Calculated properties

barium zinc niobate (No. 164) by r²SCAN => formation enthalpy -3.02 eV/atom
CsTa(PO4)2 (C2/m) by r²SCAN => theoretical density 4.12 g/cm3, decomposition energy ΔEd (compound minus competing phases) -26 meV atom⁻¹, E_coh 5.87 eV/atom
SrFeTeO6 (No. 5), start: r²SCAN by spin-polarised G₀W₀@r2SCAN (with PBEsol+U's spin-orbit coupling added) => QP gap Eg (G0W0/r2SCAN, with spin-orbit interaction) 2.19 eV, CBM spin splitting (G0W0+SOC, r²SCAN starting point) 0.00 eV, position of the lowest empty d state relative to the CBM from r²SCAN-based G₀W₀ with spin-orbit coupling 0.00 eV
AgGaSeS (No. 9) by AMSET without the carriers' screening of phonons (r2SCAN's bands fitted to HSE06's, with spin-orbit coupling) => relative contribution of polar optical phonons to electron scattering in the pure crystal at room temperature 93 %, AMSET n-type PF_best/PF_worst at room temperature and the optimal doping for the best axis 1.1, (S²σ)_max along the best-performing axis (n-type, T = 300 K, AMSET) 3.3 μW/(cm K²), electron conductivity σn at room temperature (10¹⁹ electrons/cm³, AMSET) 295 S/cm, electron mobility at n = 10¹⁹ cm⁻³ and 300 K (AMSET) 184 cm2/V·s
La4Mg3Co2 (No. 10) by r²SCAN => bulk modulus K 36 GPa
Al7BN8(023) surface (No. 8) by r²SCAN => surface formation energy 2.21 J/m^2
LaZr4Se8 (No. 166) by r²SCAN => theoretical density 5.34 g/cm3, decomposition energy ΔEd (compound minus competing phases) 12 meV atom⁻¹, E_coh 5.34 eV/atom, total density of states (TDOS) at EF 0.36 per eV per atom
MgHg2CdTe4(001) surface (No. 82) by r²SCAN => surface formation energy 0.24 J/m^2
GaAs3O6 (No. 36) by r2SCANh, of the electrons alone, at long wavelengths => birefringence Δn 0.253, refraction index 1.847
Ca2Pd2In(110) surface (No. 15) by r²SCAN => work function Φ 2.56 eV
Sc3Ni4Ge2Si2 (Immm) by r²SCAN => magnetic moment 0.00 Bohr magnetons per atom
Sc2RuCd (P4/mmm) by r²SCAN => magnetic moment 0.00 Bohr magnetons per atom
Cd3BeS4 (I-42m) by r²SCAN => BTE-calculated LTC along the a axis at room temperature using r2SCAN 6.66 W m-1 K-1, b-axis lattice thermal conductivity at room temperature from the Boltzmann transport equation with r2SCAN 6.66 W m-1 K-1, c-axis lattice thermal conductivity at room temperature from the Boltzmann transport equation with r2SCAN 5.92 W m-1 K-1, phonon mean-free-path at a normalised accumulated thermal conductivity of 0.5 at room temperature (Peierls–Boltzmann equation, r²SCAN) 147.5 nm, isotropic average of the lattice thermal conductivity tensor at room temperature without isotopic disorder (phonon Boltzmann equation, r2SCAN meta-GGA) 6.62 W m-1 K-1, four-phonon scattering rate of heat-carrying phonons normalized to their total rate at room temperature (Boltzmann equation, r2SCAN functional) 15.0 %
Pd5AlI2(001) surface (No. 139) by r2SCAN+rVV10 => work function Φ 4.65 eV
Ba3Mo2O9 (No. 167), temperature: 900, bands: hse06, carriers: electrons, doping: 19 by strained cells' levels (r2SCAN, without spin-orbit coupling) => deformation potential constant E1 for electrons 1.2 eV
YScSe3(121) surface (No. 62) by r2SCAN+rVV10 => valence band maximum below the vacuum level 5.94 eV
melilite-type Ca2BeSi2O7 by revTPSS => mean atomic volume 11.5 A^3/atom; vs experiment: volume 11.50 Å³/atom (diffraction)
Ba3Ir (No. 62) by r²SCAN => mean atomic volume 41.8 A^3/atom
titanium dioxide-II by r2SCANh => magnetic moment 0.00 Bohr magnetons per atom
Sb2AsTe (No. 164) by r2SCAN+rVV10 => formation enthalpy -0.04 eV/atom
Th3OsTe2 (Cmcm), no spin by HSE06 => computed Eg 0.00 eV
MgTa4VO12 (No. 1) by r2SCAN+U (remark: without scattering by spins) => lattice thermal conductivity along the a axis at room temperature from the Boltzmann transport equation with r2SCAN+U 8.39 W m-1 K-1, κ_lat,b (300 K, BTE, r²SCAN+U) 9.59 W m-1 K-1, r²SCAN+U Boltzmann transport lattice thermal conductivity κ_lat along [001] at room temperature 6.54 W m-1 K-1, r2SCAN+U Boltzmann-transport lattice thermal conductivity κl along the highest-κ direction at room temperature 9.71 W m-1 K-1, directionally averaged isotopically pure lattice thermal conductivity κ_lat at room temperature from the Boltzmann transport equation with r²SCAN+U 8.16 W m-1 K-1
ThNCl (P4/nmm) by G0W0 with spin-orbit coupling => computed Eg 4.15 eV; vs experiment: band gap 3.79 eV (UV-vis diffuse reflectance)
CaLaMgSbO6 (No. 4) by r2SCANh => computed direct band gap 5.64 eV, theoretical density 5.71 g/cm3